HSE06+D3(BJ) run on C14H4S12 (space group P-1), (001) plane strained biaxially by -3% finished: calculated lowest direct bandgap = 1.925 eV
r2SCAN run on ScInGaAlAs4 (space group Pm) finished: calculated lowest direct bandgap = 0.983 eV
HSEsol run on ilmenite cadmium titanate (space group R-3), P = 6 GPa finished: calculated lowest direct bandgap = 4.752 eV [experiment: CdTiO3 (R-3): band gap = 4.03 eV (film, 174.85 nm, UV-Vis transmission)]
HSE06 run on scheelite lutetium orthovanadate, +2.4% [100] uniaxial strain, lateral dimensions fixed finished: calculated lowest direct bandgap = 4.081 eV [experiment: unstrained LuVO4 (I41/amd): band gap = 3.79 eV (normal-incidence reflectance maximum)]
HSE06 run on Y4S3O4 (space group Amm2), at 3 GPa finished: calculated lowest direct bandgap = 3.261 eV
MVS run on Mg2SnSe4 (space group Cmc21) finished: calculated lowest direct bandgap = 1.352 eV
MVS run on magnesium orthostannate (space group C2/m) finished: calculated lowest direct bandgap = 3.897 eV
r²SCAN+D3(BJ) run on C8H9NOS (space group P-1) finished: calculated lowest direct bandgap = 3.699 eV
HSE06 run on Al8N7As (space group Fmm2) finished: calculated lowest direct bandgap = 1.938 eV
r2SCAN run on NaTlBr2Cl2 (space group Cm) finished: calculated lowest direct bandgap = 2.117 eV
HSE06 run on delafossite silver indium oxide (space group R-3m), [11-20]–[0001] shear strain: +1.2% finished: calculated lowest direct bandgap = 2.521 eV [experiment: unstrained AgInO2 (3-layer polytype, R-3m): smallest direct gap = 3.0 eV (powder, diffuse reflectance)]
HSE06 run on NiCdF6 (space group R-3), ε_[0001] = -2%, uniaxial finished: calculated lowest direct bandgap = 3.855 eV, reciprocal of the direction-averaged inverse hole effective mass = 3.211 m_e
SCAN0 run on C4H6 (space group C2/m) finished: calculated lowest direct bandgap = 7.299 eV
PBEsol run on Be2Zn5S7 (space group R3m) finished: calculated lowest direct bandgap = 2.496 eV
r2SCAN run on Ag2PdO2 (space group Immm), (010) plane strained biaxially by +1% finished: calculated lowest direct bandgap = 1.148 eV
HSE06 run on Sr3Sc2O6 (space group I4/mmm), [100]–[001] shear strain: +2.25% finished: calculated lowest direct bandgap = 4.037 eV